Simulation summary

According to HSE06@PBE, the (0001) surface of InGaO3 (R-3) (4.7 Å film) has an ionisation energy of 6.5 eV.
At the DFT (PBEsol) level, monoclinic Cu2CdSnO4 (C2/m, No. 12) shows a B0 of 122 GPa.
At the DFT (PBEsol) level, the (010) surface of MnP-type PtGe (Pnma) (3.7 Å film) shows a N(E) within ~0.2 eV of EF of 0.304 states/eV per atom.
At the revPBE level, a (100) slab of orthorhombic PdPtSi2 (Pmn21, No. 31) (film thickness 7.2 Å) (remark: doubtful: it includes the strain energy of another functional's geometry) shows a surface energy per unit area of 1.3 J/m2.
Measurements on CoSbS (Pmn21) find a volume of 17.15 Å³/atom (diffraction). At the DFT (PBEsol) level, costibite CoSbS (Pmn21) shows an atomic volume of 16 Å^3/atom.
According to DFT-LDA, 1T-HfS2 (P-3m1) has an effective mass of electrons of 0.53 m_e.
According to DFT-LDA, the (110) surface of zinc-blende GaSb (F-43m) (12.8 Å film) has a surface energy per unit area of 0.7 J/m2.
According to PBEsol+D3(BJ), a sheet of vulcanite (CuTe) (Pmmn) (1 layer) has a vacuum work function of 4.4 eV.